InS (P63/mmc) | DFT (LDA) | volume: 24.9 Å³/atom [experimental value: InS (Pnnm): volume 23.29 Å³/atom (diffraction)]
tetragonal Sc2Si2Sr (P4mm, no. 99) | PET-OMat-S (machine-learned potential) | volume: 31.8 Å³/atom